{"formula": "SnAgLiSbAs", "sg": "Pmm2", "xc": "DFT (PBE)", "atomic volume [Å^3/atom]": 26.0}
{"formula": "Zn3Mg2S5", "sg": "Cm", "xc": "DFT (PBE)", "cell parameter a [Å]": 6.785, "length of lattice vector b [Å]": 3.918, "length of lattice vector c [Å]": 16.20}
{"formula": "HfZrO4", "sg": "Pc", "case": "(010) surface, 15.7 Å film", "xc": "r2SCAN meta-GGA", "surface energy γ [J/m²]": 1.53}
{"formula": "Sb4Se3TeS2", "sg": "Cm", "xc": "r2SCAN+D4", "remark": "doubtful: it includes the strain energy of another functional's geometry", "ΔH_mix relative to Sb4Se3Te3 (P-1) and Sb4Se3S3 (P-1) [meV/atom]": -11.44}
{"formula": "HfTi3", "sg": "Imm2", "xc": "DFT (PBEsol)", "atomic volume [Å^3/atom]": 17.9}
{"formula": "WC-type NbN", "case": "(11-20) surface plane, 5.9 Å thin film", "xc": "DFT (PBEsol)", "near-Fermi-level density of states (DOS, window half-width ≈ 0.2 eV) [states/eV per atom]": 0.609}
{"formula": "LiC6", "sg": "P6/mmm", "case": "neutral lithium vacancy, 42-atom cell, Li-rich growth conditions", "xc": "r2SCAN meta-GGA", "energy of formation [eV]": 0.29}
{"formula": "VBr3", "case": "atomically thin sheet", "xc": "DFT (PBE)", "largest atomic spin magnetic moment [μ_B]": 1.894}
{"formula": "W2Se3Te", "sg": "P3m1", "case": "neutral selenium antisite on the tungsten site (next to 3 Se and 3 Te), vs. pure elements, 24 atoms/cell", "xc": "DFT (PBE)", "remark": "doubtful: it includes the strain energy of another functional's geometry", "energy of formation [eV]": 3.19}
{"formula": "Al3PSb2", "sg": "Cm", "case": "tin on the aluminum site (next to 2 P and 2 Sb), substitution level 1/15", "xc": "PBE+D3(BJ)", "remark": "doubtful", "total spin moment m_s of the cell [μ_B]": 0.250, "largest atomic spin magnetic moment [μ_B]": 0.048}
{"formula": "Cu2O", "sg": "Pn-3m", "case": "(111) surface plane, 9.8 Å thin film", "xc": "DFT (PBEsol)", "ionization energy [eV]": 4.89, "measured": "ionisation energy 5.62 eV (cuprite, simple cubic, (111) face, 300 K, photoemission with 6 eV laser light)"}
{"formula": "L12 GaFe3", "case": "(111) surface plane, 8.3 Å thin film", "xc": "DFT (PBEsol)", "net magnetic moment μ [Bohr magnetons per atom]": 1.73}